First-principles data

revTPSS gives Ta2NbN3 (P-6) (+1% biaxial strain in the (10-10) plane) (remark: doubtful: the average over energy may be far from the value at the Fermi level itself, and can even change the other way) a DOS near E_F (about ±0.2 eV) of 0.106 states/eV per atom. PBE gives cubic InWO3 (Pm-3m, cubic) ([001] axis strained uniaxially by +1.5%) (remark: doubtful) a DOS near E_F (about ±0.2 eV) of 0.241 states/eV per atom. PBE gives orthorhombic MoPtNi (Imm2, orthorhombic) ([001] axis strained uniaxially by -1%) a DOS near E_F (about ±0.2 eV) of 0.678 states/eV per atom and a mean Fermi speed of 4.284 10⁵ m/s. PBEsol+D3 gives rhombohedral Li4CaMgSi2 (R3m, rhombohedral) a DOS near E_F (about ±0.2 eV) of 0.161 states/eV per atom. PBEsol gives monoclinic TiMoH (Cm, monoclinic) (uniaxially strained by -3% along [001], zero transverse strain) a DOS near E_F (about ±0.2 eV) of 0.695 states/eV per atom, a mean Fermi speed of 3.708 10⁵ m/s, an energy relative to the unstrained structure of 10.93 meV/atom and an axial stress under uniaxial loading (tensile positive) of -9.891 GPa. SCAN gives rhombohedral Hf4NbN5 (R-3m, rhombohedral) a DOS near E_F (about ±0.2 eV) of 0.293 states/eV per atom. rev-vdW-DF2 predicts that tetragonal MoTiN2 (P4/mmm, tetragonal) has a DOS near E_F (about ±0.2 eV) of 0.595 states/eV per atom, a mean Fermi speed of 5.421 10⁵ m/s, an arithmetic mean of the Voigt and Reuss shear moduli of 122.7 GPa, a VRH Young's modulus of 325.3 GPa, an elastic stiffness c11 of 454.6 GPa and an elastic stiffness c12 of 332.7 GPa. PW91 predicts that a sheet of WNbS4 has a DOS near E_F (about ±0.2 eV) of 0.447 states/eV per atom. PBE predicts that orthorhombic GaAlNAs (Pmm2, orthorhombic) (with the lattice vectors of GaAlNP) has a DOS near E_F (about ±0.2 eV) of 0.138 states/eV per atom. PBEsol predicts that orthorhombic Li2Ga (Cmcm, orthorhombic) (+1.5% biaxial strain in (010), no Poisson relaxation) has a DOS near E_F (about ±0.2 eV) of 0.246 states/eV per atom, an energy relative to the unstrained structure of 1.694 meV/atom and a mean in-plane normal stress in the tension-positive convention of 1.171 GPa. r2SCAN+rVV10 predicts that trigonal Ge2SiC3 (P3m1, trigonal) has a DOS near E_F (about ±0.2 eV) of 0.186 states/eV per atom. PBEsol gives CoH (Fm-3m) a DOS near E_F (about ±0.2 eV) of 0.602 states/eV per atom, a mean Fermi speed of 3.666 10⁵ m/s, a spin polarization near E_F of -56.46 % and a highest spin moment of any atom of 1.193 Bohr magnetons. In experiments on it, the ordered moment is 1.3 μB (powder, for Co). SCAN gives orthorhombic TaNbN2 (Imm2, orthorhombic) ([001] axis strained uniaxially by +2%) (remark: doubtful) a DOS near E_F (about ±0.2 eV) of 0.046 states/eV per atom. r²SCAN gives cubic LiCd (Fd-3m, cubic) (with the lattice vectors of LiAl) a DOS near E_F (about ±0.2 eV) of 0.280 states/eV per atom and a mean Fermi speed of 11.67 10⁵ m/s. PBE gives alpha-Zr a DOS near E_F (about ±0.2 eV) of 1.027 states/eV per atom and a mean Fermi speed of 2.872 10⁵ m/s. MS2 gives TaWSi2 (R-3m) a DOS near E_F (about ±0.2 eV) of 0.727 states/eV per atom and a mean Fermi speed of 4.619 10⁵ m/s.